formula & symmetry & case & observed & theory & result \\
\hline
cubic AlF$_{3}$ & - & - & AlF3 (R-3c): volume 10.92 Å³/atom (diffraction) & r²SCAN+D3(BJ)-ATM & average volume per atom 11.6 Å3/atom \\
Nb4Rh4BiSb3 & P-43m & - & - & hybrid DFT (HSE06) & N(E) within ~0.4 eV of E$_{F}$ 0.465 states/eV per atom; spin polarization P close to the Fermi level 73.13 %; maximum local spin moment 1.077 μ_B; mixing enthalpy with respect to F$\bar{4}$3m NbRhSb and F$\bar{4}$3m NbRhBi -18.61 meV atom⁻¹ \\
HfCaNa$_{2}$Te$_{4}$ & P2/m & at a pressure of 2 GPa & - & PET-MAD-S 1.6 (machine-learned potential) & lowest optical phonon frequency at Γ (imaginary shown as negative) 43.93 cm^-1 \\
BeTe & P4$_{2}$/mnm & - & BeTe (F-43m): bulk modulus 66.8 GPa & DFT (LDA) & bulk elastic modulus 59 GPa \\
Hf3NbCN3 & Immm & - & - & DFT (PBEsol) & electrical resistivity at 300 K 17.9 μΩ·cm \\
YSc2GaO & P4/mmm & - & - & DFT (r2SCAN) & density ρ 4.928 g cm⁻³; mean NN distance 2.397 Å; cell length a 4.377 Å; unit cell dimension c 4.654 Å; average of the 6 shortest interatomic distances from the O site 2.235 Å \\
ordered Na$_{0.5}$Li$_{0.5}$ScTe$_{2}$ & I$\bar{4}$ & - & - & DFT (LDA) & CBM effective mass 1.63 m₀ \\
SnAuAs & C2 & - & - & DFT (PBEsol) & average volume per atom 24.1 Å3/atom \\
ScRhTe & F-43m & - & - & DFT (LDA) & E$_{form}$ -1.14 eV per atom \\
Mg2HfO4 & Fd-3m & at 16 GPa & - & PET-MAD-S 1.6 (machine-learned potential) & mean phonon thermal conductivity κ$_{ph}$ at a temperature of 300 K 24.99 W/(m·K); average κ$_{L}$ at 300 K (isotopically pure) 25.55 W/(m·K) \\
Ti2CdCl4 & C2/m & at 2 GPa & - & rVV10 & average volume per atom 22.7 Å3/atom \\
SrNa6F8 & R-3 & on the lattice of SrAg6F8 & - & DFT (r2SCAN) & ε(0) 7.6 \\